Calculated properties

crystal & symmetry & case & functional & remark & result & measured \\
\hline
Ca$_{3}$SrPo$_{4}$ & Pm$\bar{3}$m & biaxially strained by +1.5% in the (110) plane & r2SCAN & - & mean atomic volume 37.2 Å^3/atom & - \\
Sc$_{3}$Y$_{2}$LaO$_{9}$ & Cm & - & HSE06 & - & formation energy per atom -3.63 eV per atom & - \\
MoSnS$_{2}$Se$_{2}$ & Pm & under 8 GPa pressure & r²SCAN+rVV10 & - & lattice parameter a 5.285 angstrom; cell length b 3.416 angstrom; lattice parameter c 6.496 angstrom; volumetric mass density 6.190 g/cm³; ⟨d$_{NN}$⟩ 2.451 angstrom; shortest S–neighbor distance in the first coordination shell 2.323 angstrom & - \\
YLu2Au3 & P4/mmm & - & LAK & doubtful & Im(ñ) at 589 nm 2.448 & - \\
In$_{5}$MnLa & P4/mmm & biaxially strained by +0.5% in the (100) plane & PBEsol & - & lattice parameter c 7.640 angstrom; volumetric mass density 7.653 g/cm³; ⟨d$_{NN}$⟩ 2.916 angstrom; shortest Mn–neighbor distance in the first coordination shell 2.757 angstrom; d$_{max}$ from Mn to its first coordination shell 2.771 angstrom; lattice strain perpendicular to the (100) planes -0.313 % & - \\
CuO & P42/mmc & +2.25% biaxial strain in the (110) plane, other dimensions held & r2SCAN & - & average DOS within approximately ±0.2 eV of the Fermi level 0.551 states/eV per atom; average band velocity magnitude at E$_{F}$ 2.998 10⁵ m/s; strain energy E$_{s}$ 12.23 meV per atom; average in-plane normal stress (+ tensile, − compressive) 8.248 GPa & - \\
NiCoAs & F$\bar{4}$3m & - & HSE06 & - & average band velocity magnitude at E$_{F}$ 4.893 10⁵ m/s & - \\
WNb$_{2}$VSe$_{8}$ & Pmm2 & - & r²SCAN+D3(BJ) & - & mean atomic volume 21.4 Å^3/atom & - \\
Nb$_{3}$WS$_{7}$Te & Pm & - & rev-vdW-DF2 & - & mean atomic volume 20.1 Å^3/atom & - \\
Sn$_{5}$Se$_{5}$S & Cm & - & LDA & - & formation energy per atom -0.45 eV per atom & - \\
SnInCu$_{6}$ & P$\bar{6}$m2 & biaxially strained by -0.75% in the (0001) plane & r2SCAN & - & lattice parameter a 5.456 angstrom; lattice parameter c 4.303 angstrom; volumetric mass density 9.202 g/cm³; ⟨d$_{NN}$⟩ 2.601 angstrom; shortest Cu–neighbor distance in the first coordination shell 2.559 angstrom; d$_{max}$ from Cu to its first coordination shell 2.897 angstrom & - \\
IrFe$_{7}$ & P4/mmm & - & HSE12 & - & total magnetic moment per atom 2.74 μB per atom & - \\
InTi$_{4}$P$_{3}$ & P6$_{3}$/mmc & - & AM05 & doubtful: it includes the strain energy of another functional's geometry & formation energy per atom -0.98 eV per atom & - \\
AgTiGe$_{2}$ & P4/nmm & - & PET-MAD-S 1.6 (machine-learned potential) & without LO-TO splitting & ω$_{max}$(Γ) 257 cm^-1 & - \\
Mo3Se4 & R-3m & - & rVV10 & not the ground state & mean atomic volume 22.0 Å^3/atom & Mo3Se4 (R-3): volume = 21.06 Å³/atom (diffraction) \\
CsCl-type TiNi & - & under 8 GPa pressure & TPSS & - & mean atomic volume 12.7 Å^3/atom & TiNi (P21/m) at ambient pressure: volume = 13.64 Å³/atom (diffraction) \\
h-Al$_{2}$Ti & - & - & optB86b-vdW & - & average DOS within approximately ±0.2 eV of the Fermi level 0.445 states/eV per atom & - \\
CuGeSe$_{2}$ & R$\bar{3}$m & cell parameters taken from SnGeSe$_{2}$ & PBEsol & - & average DOS within approximately ±0.2 eV of the Fermi level 0.245 states/eV per atom & - \\
Au$_{3}$V & Pm$\bar{3}$m & - & HSE06 & - & total magnetic moment per atom 0.80 μB per atom & - \\
BiGaIn$_{6}$ & P4/mmm & biaxially strained by -1.5% in the (100) plane & optPBE-vdW & - & average DOS within approximately ±0.2 eV of the Fermi level 0.486 states/eV per atom & - \\
CuCN & P6mm & - & HSE06+D3 & - & optical absorption threshold at 10 per micron 3.772 eV; spectral reflectance at 589 nm 8.810 %; n(589 nm) 1.844; Im(ñ) at 589 nm 0.000; n(193 nm) 1.501; Im(ñ) at 193 nm 0.583 & CuCN (orthorhombic, C2221): refractive index = 2.07 (at 589 nm, greatest principal value) \\
rock salt magnesium telluride & - & uniaxial strain ∥ [001]: +0.5% & HSE06 & - & optical absorption threshold at 10 per micron 3.155 eV; spectral reflectance at 589 nm 25.11 %; n(589 nm) 3.009; Im(ñ) at 589 nm 0.000; n(193 nm) 2.003; Im(ñ) at 193 nm 2.710 & - \\
NbPdSi & Pnma & -1% uniaxial strain along [100] & r²SCAN+D3(BJ)+SOC & - & average DOS within approximately ±0.4 eV of the Fermi level 0.528 states/eV per atom; strain energy E$_{s}$ 0.933 meV per atom; σ$_{uniaxial}$ (tensile > 0) -2.041 GPa & - \\
Au$_{3}$AsSe$_{3}$ & R3c & cell parameters taken from Ag$_{3}$AsSe$_{3}$ & r2SCAN & - & ⟨d$_{NN}$⟩ 2.437 angstrom; mean distance between the gold site and the 3 closest atoms 2.765 angstrom & - \\